Computed values

With DFT (PBEsol), we obtain for Fe3GaCd2 (space group P4/mmm) a min. optical phonon freq. at Γ (imag. as negative) of 73.56 cm⁻¹.
Calculations on Sr3WO6 (space group C2/m) (+1% (010) biaxial strain) with MVS yield a hole effective mass mh* harmonically averaged over directions of 2.462 m0.
Calculations on Fe2B (space group I4/mcm) (120° magnetic spiral) with r2SCAN meta-GGA yield a density of states N(E) averaged over approximately EF ± 0.4 eV of 0.691 states/eV per atom and a highest spin moment of any atom of 2.243 μ_B. Experiment gives Fe2B (tetragonal CuAl2-type, I4/mcm) an ordered moment of 1.9 μB (for Fe).
Calculations on In3Al5PAs7 (space group Pm) with r2SCAN meta-GGA yield an average electron effective mass of 0.13 m0.
With MACE-MPA-0 (machine-learned potential), we obtain for KCd2Zn2As3 (space group R-3m) a compression modulus of 35 GPa.
Calculations on RuCo2IrRh2Al6 (space group Fmm2) with HSE06 hybrid DFT yield a density of states N(E) averaged over approximately EF ± 0.4 eV of 0.128 states/eV per atom.
Calculations on Co2HfSi2 (space group I4/mmm) (ε_[110] = +2%, uniaxial) with r2SCAN meta-GGA yield an average lateral strain of -0.444 %.
Calculations on In2PSb (space group P-4m2) (P = 6 GPa) with DFT-LDA yield a density of states N(E) averaged over approximately EF ± 0.2 eV of 0.365 states/eV per atom and a Fermi-surface average of vF of 10.31 10⁵ m/s.